DFT results

1. Ba4PtTi3O12 in P3m1: HSE06 hybrid DFT calculated band gap Eg 2.54 eV
2. La5Pd2Sn in I4/mcm: r2SCAN meta-GGA calculated band gap Eg 0.00 eV
3. Sr8Cu8O17 in C2/m: r2SCAN meta-GGA calculated band gap Eg 0.00 eV
4. Cs2Gd4Cu4S9 in C2/m: HSE06 hybrid DFT calculated band gap Eg 1.68 eV
5. Tl2PbHgO2 in P21/m: HSE06 hybrid DFT calculated band gap Eg 0.50 eV
6. BaLaGaO4 in P21/m: HSE06 hybrid DFT calculated band gap Eg 5.19 eV
7. C6H8KN5O2 in C2/c: HSE06 hybrid DFT calculated band gap Eg 4.75 eV
8. ZnBeS2 in P3m1: r2SCAN meta-GGA calculated band gap Eg 3.58 eV
9. FrPd2F5 in Imma: HSE06 hybrid DFT calculated band gap Eg 2.68 eV
10. LiAcCu2Sb2 in P-3m1: HSE06 hybrid DFT calculated band gap Eg 0.00 eV
11. RhPd8Ag2 in C2/m: r2SCAN meta-GGA calculated band gap Eg 0.00 eV
12. Ti2MnRh9 in P4/mmm: r2SCAN meta-GGA calculated band gap Eg 0.00 eV
13. Rb3ErAc2Se6 in C2/m: HSE06 hybrid DFT (remark: 4f levels left out) calculated band gap Eg 3.12 eV
14. AgBiP2Se6 in R-3: HSE06 hybrid DFT calculated band gap Eg 2.05 eV; vs measured: band gap 1.44 eV (single crystal, optical transmission)
15. Na2Ga2Te3S in C2: r2SCAN+rVV10 calculated band gap Eg 2.24 eV
16. Cs9Tl4O3 in I23: HSE06 hybrid DFT calculated band gap Eg 0.00 eV
17. Li3Pu2TiS6 in C2/m: r2SCAN meta-GGA calculated band gap Eg 0.16 eV
18. TlGaO2 in Ima2: HSE06 hybrid DFT calculated band gap Eg 3.26 eV
19. RbMnAs in P4/nmm: GW (G0W0@r2SCAN) calculated band gap Eg 1.42 eV
20. Ag4TeSe2 in P1: HSE06 hybrid DFT calculated band gap Eg 0.86 eV
21. LaCo3Cr4O12 in Im-3: HSE06 hybrid DFT calculated band gap Eg 2.29 eV
22. Mg2Au5Ga in Pbam: r2SCAN meta-GGA calculated band gap Eg 0.00 eV
23. La3Au3Sb4 in I-43d: HSE06 hybrid DFT calculated band gap Eg 0.91 eV; vs measured: band gap 0.15 eV (polycrystal, optical reflectivity)
24. C8H6O4S2W in P-1: r2SCAN+rVV10 calculated band gap Eg 1.98 eV